crystal	symmetry	case	experimental value	theory	remark	result
indium(I) sulfide(10-14) slab	R-3m, rhombohedral	-	-	r2SCAN+rVV10	-	γ_surf 0.39 J/m²
Co1 Fe4 V1(103) slab	P4/mmm, tetragonal	-	-	r2SCAN	-	E_vac − E_F 4.80 eV
Cl1 F3 Rb1 Sb1	Pbca, orthorhombic	-	-	r2SCAN	-	atomic volume 21.3 Å³/atom
Ge1 Hf1 Te4	Cmc21, orthorhombic	-	band gap = 0.6 eV (UV-vis-NIR absorption)	HSE06	-	calculated minimum vertical gap between the valence and conduction bands 0.69 eV; bandgap calculated with spin–orbit coupling (SOC) 0.49 eV
dizirconium silicide(111) slab	I4/mcm, tetragonal	-	-	r2SCAN+rVV10	-	E_vac − E_F 3.74 eV
LiNiN	Pmc21	-	-	r2SCAN	-	largest site-resolved magnetic moment 0.83 μ_B; magnetisation μ_0M 0.00 T; energy of the lowest non-ferromagnetic order relative to the ferromagnetic state -92.6 meV per magnetic atom
Ge1 La1 Se3	P21/c, monoclinic	-	-	HSE06	-	calculated minimum vertical gap between the valence and conduction bands 2.50 eV
In31 Nb1 P32	P-43m, cubic	-	-	r2SCAN	-	atomic volume 25.7 Å³/atom
Ti2 W1(01-11) slab	P-3m1, trigonal	-	-	r2SCAN	-	γ_surf 2.25 J/m²
ScWOs	Cmcm	-	-	r2SCAN+rVV10, harmonic	-	r2SCAN wavenumber of the lowest Γ-point optical phonon (negative when imaginary) 77 cm⁻¹; maximum Γ-point phonon frequency ω_max (r²SCAN, no non-analytic term correction) 258 cm⁻¹; lowest phonon frequency at cell-doubling wave vectors from r2SCAN (negative values denote imaginary modes) 43 cm⁻¹; max. imag. phonon freq. (r2SCAN, listed as negative, 0 if none) 0 cm⁻¹; maximum phonon wavenumber at the r2SCAN level 258 cm⁻¹; r2SCAN phonon frequency averaged over all modes 164 cm⁻¹
K2AsP2	Fddd	-	-	HSE06	-	calculated band gap E_g 1.48 eV
In3WO7	Cmcm	-	-	r2SCAN	-	atomic volume 12.7 Å³/atom
C1 F2 N2 Sr2	Cmce, orthorhombic	-	-	r2SCAN+rVV10	-	volumetric mass density 4.08 g/cm^3; signed distance to the hull of all other phases (positive above) 6 meV per atom; cohesion energy 5.69 eV per atom
tetragonal SiS2	I-42d	Al on Si's site	-	the study of a defect in DD-RSH-CAM (with r2SCAN's lattice and size correction)	-	donor ionisation energy E_C − E_D calculated with DD-RSH-CAM 3.83 eV; acceptor charge transition level (CTL) of the defect above E_V in DD-RSH-CAM 1.17 eV; DD-RSH-CAM depth of the defect's deepest level from the nearer band edge 1.17 eV
Zn8Sc15SbO32	R-3m	-	-	HSE06	-	volumetric mass density 4.50 g/cm^3; signed distance to the hull of all other phases (positive above) 67 meV per atom
Nd1 Rb1 Te4	P4/nbm, tetragonal	-	-	HSE06+D3	-	volumetric mass density 5.99 g/cm^3; signed distance to the hull of all other phases (positive above) 0 meV per atom
As1 Cu1 Ga2 Te2(101) slab	I-4m2, tetragonal	-	-	r2SCAN+rVV10	may be polar	γ_surf 0.68 J/m²
GdSbI6	R3	-	-	HSE06	-	calculated minimum vertical gap between the valence and conduction bands 3.28 eV
B1 N2 Na3	P21/c, monoclinic	-	volume = 13.87 Å³/atom (diffraction)	r2SCAN+rVV10	-	atomic volume 13.4 Å³/atom
Ho1 Ir2 Zr3(110) slab	Fd-3m, cubic	-	-	r2SCAN	-	γ_surf 1.57 J/m²
NbTe2	P63/mmc	-	-	r2SCAN+D4	-	K_0 30 GPa
Rh3CuZn4	I4/mmm	-	-	r2SCAN	-	E_f -0.41 eV per atom
Nb1 Sb1 Si1	P4/nmm, tetragonal	-	-	r2SCAN	-	E_f -0.46 eV per atom
Cl5 Dy3 S2(010) slab	Pnma, orthorhombic	-	-	r2SCAN+rVV10	4f levels left out	valence band maximum below the vacuum level 7.37 eV